Computed values

When HfZrNb2V4Ge4 (space group I4mm) is calculated with PET-OMat-S (machine-learned potential), the VRH shear modulus G is 57.77 GPa, the VRH Young's modulus is 154.9 GPa, the second-order elastic constant C11 is 340.3 GPa, the second-order elastic constant C12 is 41.03 GPa, the second-order elastic constant C13 is 96.28 GPa and the second-order elastic constant C33 is 311.3 GPa.
When AgNiIn3 (space group P3m1, no. 156) is calculated with DFT-r2SCAN, the phonon-limited in-plane resistivity ρ_ab at 300 K is 9.023 uOhm cm, the c-axis ρ_e-ph at 300 K is 13.96 uOhm cm, the electron-phonon interaction constant lambda is 0.235 and the electronic mean free path at T = 300 K is 17.26 nm.
When CaZn3Ga (space group I4mm, no. 107) is calculated with DFT-HSE06, the theoretical bandgap is 0.0 eV.
We ran r2SCAN+D3(BJ) on InS (space group P-6m2, no. 187) (remark: doubtful) and found that its c-axis lattice thermal conductivity at 300 K is 1.631 W/(m K).
When WO2 (space group Fm-3m, no. 225) is calculated with DFT-PBEsol (remark: without LO-TO splitting), the highest Γ-point phonon frequency is 553 cm^-1.
When Ag2SiS3 (space group Cc, no. 9) (pressure: 6 GPa) is calculated with DFT-HSE06, the theoretical bandgap is 2.8 eV.
When RbKCd2Cl4Br2 (space group I4/mmm, no. 139) is calculated with MS2, the theoretical bandgap is 1.9 eV.
When Ga3AlN2Sb2 (space group Cmm2) is calculated with DFT-HSE06, the volume per atom is 18 A^3/atom.
When NiPbO3 (space group R-3, no. 148) is calculated with HISS (remark: doubtful: it relaxed to a cell whose proportions differ from the given one's by over 8%), the theoretical bandgap is 2.4 eV.
When ZrMo2O8 (C2/c) is measured, a = 11.433, b = 7.935, c = 7.46 Å (single crystal, single-crystal diffraction, on the paper's own axes). When unstrained ZrMo2O8 (monoclinic, C2/c) is measured, the density is 4.771 g/cm³ (powder, X-ray density, X-ray diffraction). When ZrMo2O8 (space group C2/c, no. 15) (-2% [100] uniaxial strain) is calculated with DFT-r2SCAN, the unit-cell edge length a is 11.25 Å, the unit cell dimension b is 8.050 Å, the c-axis lattice parameter is 7.479 Å, the crystal density is 4.743 g/cc, the average nearest-neighbor distance is 1.827 Å and the shortest Mo–neighbor distance in the first coordination shell is 1.679 Å.
We ran DFT-HSE06 on Au2Ag2In (space group C2/m, no. 12) and found that its volume per atom is 18 A^3/atom.
We ran DFT-r2SCAN on Co3IrGeSi3 (space group R3, no. 146) and found that its E_form is -0.4 eV atom⁻¹.